2H-CuGaO<sub>2</sub>, (0001) plane strained biaxially by -1.5% by DFT-PBEsol → volume 11 Å³/atom; vs measured: unstrained CuGaO2 (R-3m): volume = 11.32 Å³/atom (diffraction)
L12 Ni<sub>3</sub>Si, (001) plane strained biaxially by +2% by PET-OMat-S (machine-learned potential) → volume 11 Å³/atom
simple cubic As by DFT (LDA) → volume 19 Å³/atom; vs measured: As (R-3m): volume = 21.30 Å³/atom (4 K, diffraction)
CaC2-type BaO<sub>2</sub>, (100) plane strained biaxially by +1.6% by DFT-PBEsol → volume 16 Å³/atom; vs measured: unstrained BaO2 (I4/mmm): volume = 16.52 Å³/atom (diffraction)
L12 Ni3Pt [Pm-3m] by SCAN → volume 12 Å³/atom
PtNi<sub>3</sub>Ge<sub>4</sub> [Pm, no. 6], (001) plane strained biaxially by +4.5% by PET-OMat-S (machine-learned potential) → volume 15 Å³/atom
LiYCo<sub>2</sub>F<sub>8</sub> [I422, no. 97] by PBE+U → volume 12 Å³/atom
RuCuAl<sub>2</sub> [P4/mmm, no. 123], (100) plane strained biaxially by -1% by DFT-PBE → volume 13 Å³/atom
FeSe [P63/mmc], spins ferromagnetic by revPBE (remark: doubtful) → volume 17 Å³/atom; vs measured: FeSe (P63/mmc): volume = 17.02 Å³/atom (diffraction)
PtAg<sub>3</sub>CuAl<sub>3</sub> [P4mm, no. 99] by PET-OMat-S (machine-learned potential) → volume 16 Å³/atom
ScAlO3 [R-3], R3 order with 57% unlike pairs by SevenNet-l3i5+D3(BJ) (machine-learned potential) → volume 10 Å³/atom; vs measured: ScAlO3 (Pnma): volume = 9.30 Å³/atom (293 K, diffraction)
ZnGa<sub>6</sub>SiN<sub>8</sub> [Pm, no. 6], external pressure of 3 GPa by DFT-PBEsol → volume 11 Å³/atom
AsTaF8 [Cmmm], at 1.5 GPa by MACE-MPA-0+D3(BJ) (machine-learned potential) → volume 15 Å³/atom
carobbiite (KF) by DFT-PBE → volume 20 Å³/atom; vs measured: volume = 19.11 Å³/atom (diffraction)
Cu<sub>12</sub>AlZnBi<sub>2</sub> [P-6m2, no. 187] by DFT-PBEsol → volume 14 Å³/atom
Ni<sub>3</sub>Cu<sub>3</sub>Sn<sub>2</sub> [Pm, no. 6], external pressure of 9 GPa by PET-MAD-S 1.6 (machine-learned potential) → volume 12 Å³/atom